DFT results

When half-Heusler titanium nickel stannide [F-43m, no. 216] is calculated with rev-vdW-DF2, the orientation-averaged shear modulus G is 69.6 GPa, the isotropic Young's modulus is 177 GPa, the Poisson's ratio (polycrystalline average) is 0.273, the C11 is 228 GPa, the C12 is 80.6 GPa and the C13 is 80.6 GPa. Experimentally, it has a shear modulus of 67.5 GPa (half-Heusler, isotropic polycrystal, printed as c44, RUS), a Young's modulus of 171.6 GPa and a Poisson's ratio of 0.271 (half-Heusler, polycrystal, RUS). We ran revPBE+D3 on MAX-phase V2GeC and found that its orientation-averaged shear modulus G is 120 GPa, its isotropic Young's modulus is 301 GPa, its Poisson's ratio (polycrystalline average) is 0.261, its C11 is 322 GPa, its C12 is 139 GPa and its C13 is 160 GPa. When AlB2-type magnesium diboride [P6/mmm, no. 191] is calculated with vdW-DF-cx, the orientation-averaged shear modulus G is 120 GPa, the isotropic Young's modulus is 283 GPa, the Poisson's ratio (polycrystalline average) is 0.178, the C11 is 420 GPa, the C12 is 55.2 GPa and the C13 is 35.8 GPa. Experiment gives it a shear modulus of 115.6 GPa (polycrystal, 295 K, resonant ultrasound spectroscopy), a Young's modulus of 385 GPa (single crystal, 60 mN load, inclusion grains in sintered sample, nanoindentation) and a Poisson's ratio of 0.183 (ceramic, resonant ultrasound spectroscopy). When hcp Cd [P63/mmc] is calculated with r2SCAN+D4, the orientation-averaged shear modulus G is 25.1 GPa, the isotropic Young's modulus is 64.8 GPa, the Poisson's ratio (polycrystalline average) is 0.291, the C11 is 134 GPa, the C12 is 49.7 GPa and the C13 is 35.3 GPa. As measured, Cd (P63/mmc) has a shear modulus of 23 GPa, a Young's modulus of 55 GPa (298 K), a Poisson's ratio of 0.29 (hexagonal, polycrystal, derived from measured elastic moduli), a C11 of 110 GPa (hcp, single crystal, 298 K), a C12 of 39.8 GPa (single crystal, 298 K) and a C13 of 40.1 GPa (hcp, single crystal, 298 K). We ran AM05 on chromium germanium carbide MAX phase and found that its orientation-averaged shear modulus G is 91.7 GPa, its isotropic Young's modulus is 242 GPa, its Poisson's ratio (polycrystalline average) is 0.319, its C11 is 341 GPa, its C12 is 162 GPa and its C13 is 155 GPa. In the lab, Cr2GeC (P63/mmc) shows a shear modulus of 80 GPa (ultrasound), a Young's modulus of 245 GPa and a Poisson's ratio of 0.29 (ultrasound). When W [Im-3m] is calculated with r2SCAN0, the orientation-averaged shear modulus G is 196 GPa, the isotropic Young's modulus is 494 GPa, the Poisson's ratio (polycrystalline average) is 0.263, the C11 is 620 GPa, the C12 is 210 GPa and the C13 is 210 GPa. Experiment gives it a shear modulus of 151.4 GPa (single crystal), a Young's modulus of 411 GPa (bcc), a Poisson's ratio of 0.27 (polycrystal, 298 K), a C11 of 522.39 GPa (cubic, single crystal, 297 K) and a C12 of 205 GPa (single crystal, 293 K). We ran r2SCAN on CeRhAs [Pnma] and found that its orientation-averaged shear modulus G is 31.9 GPa, its isotropic Young's modulus is 86.8 GPa, its Poisson's ratio (polycrystalline average) is 0.362, its C11 is 113 GPa, its C12 is 55.1 GPa and its C13 is 72.7 GPa. We ran HSE06+D3 on Bi2Ge3O9 [P63/m, no. 176] and found that its orientation-averaged shear modulus G is 36.4 GPa, its isotropic Young's modulus is 88.9 GPa, its Poisson's ratio (polycrystalline average) is 0.220, its C11 is 115 GPa, its C12 is 17.5 GPa and its C13 is 33.1 GPa. We ran revTPSS on intermetallic NbRh3 [Pm-3m, no. 221] and found that its orientation-averaged shear modulus G is 168 GPa, its isotropic Young's modulus is 421 GPa, its Poisson's ratio (polycrystalline average) is 0.253, its C11 is 448 GPa, its C12 is 202 GPa and its C13 is 202 GPa. When TiP-type molybdenum monocarbide is calculated with revTPSS, the orientation-averaged shear modulus G is 139 GPa, the isotropic Young's modulus is 369 GPa, the Poisson's ratio (polycrystalline average) is 0.324, the C11 is 517 GPa, the C12 is 173 GPa and the C13 is 330 GPa. Experiment gives MoC (hexagonal) a Poisson's ratio of 0.204. We ran SCAN on crednerite CuMnO2 and found that its orientation-averaged shear modulus G is 44.7 GPa, its isotropic Young's modulus is 120 GPa, its Poisson's ratio (polycrystalline average) is 0.347, its C11 is 131 GPa, its C12 is 61.6 GPa and its C13 is 94.0 GPa. When clinopyroxene LiCrGe2O6 [P21/c, no. 14] is calculated with PBE0, the orientation-averaged shear modulus G is 64.5 GPa, the isotropic Young's modulus is 161 GPa, the Poisson's ratio (polycrystalline average) is 0.249, the C11 is 203 GPa, the C12 is 85.1 GPa and the C13 is 66.1 GPa. We ran vdW-DF2 on BiCuOSe (bismuth copper selenium oxide) [P4/nmm, no. 129] and found that its orientation-averaged shear modulus G is 15.4 GPa, its isotropic Young's modulus is 42.6 GPa, its Poisson's ratio (polycrystalline average) is 0.381, its C11 is 108 GPa, its C12 is 41.1 GPa and its C13 is 40.6 GPa. Experiment gives it a Young's modulus of 76.5 GPa (tetragonal, ZrSiCuAs type) and a Poisson's ratio of 0.25. We ran MS2 on CsCl-type caesium iodide [Pm-3m, no. 221] and found that its orientation-averaged shear modulus G is 7.13 GPa, its isotropic Young's modulus is 17.8 GPa, its Poisson's ratio (polycrystalline average) is 0.245, its C11 is 23.7 GPa, its C12 is 5.6 GPa and its C13 is 5.6 GPa. Experimentally, it has a shear modulus of 7.37 GPa (CsCl type, 286 K, Hill average of single-crystal elastic constants, ultrasonic pulse), a Young's modulus of 18 GPa (cubic, 293 K, polycrystal average from single-crystal data), a Poisson's ratio of 0.258 (CsCl type, 298 K, Hill average of measured single-crystal constants, ultrasonic pulse), a C11 of 24.5 GPa (CsCl structure, single crystal, 298 K, adiabatic, ultrasonic) and a C12 of 6.664 GPa (300 K). We ran PBE+D3 on monoclinic gallium sesquioxide and found that its orientation-averaged shear modulus G is 70.8 GPa, its isotropic Young's modulus is 185 GPa, its Poisson's ratio (polycrystalline average) is 0.309, its C11 is 216 GPa, its C12 is 112 GPa and its C13 is 122 GPa. In the lab, it shows a shear modulus of 88 GPa (β, 298 K, Voigt average of measured single-crystal stiffnesses), a Young's modulus of 228 GPa (β, 298 K, Voigt average of measured single-crystal stiffnesses) and a Poisson's ratio of 0.31 (single crystal, resonant ultrasound spectroscopy). We ran PBE on RhSb3 [Im-3] and found that its orientation-averaged shear modulus G is 51.9 GPa, its isotropic Young's modulus is 130 GPa, its Poisson's ratio (polycrystalline average) is 0.254, its C11 is 172 GPa, its C12 is 46.3 GPa and its C13 is 46.3 GPa.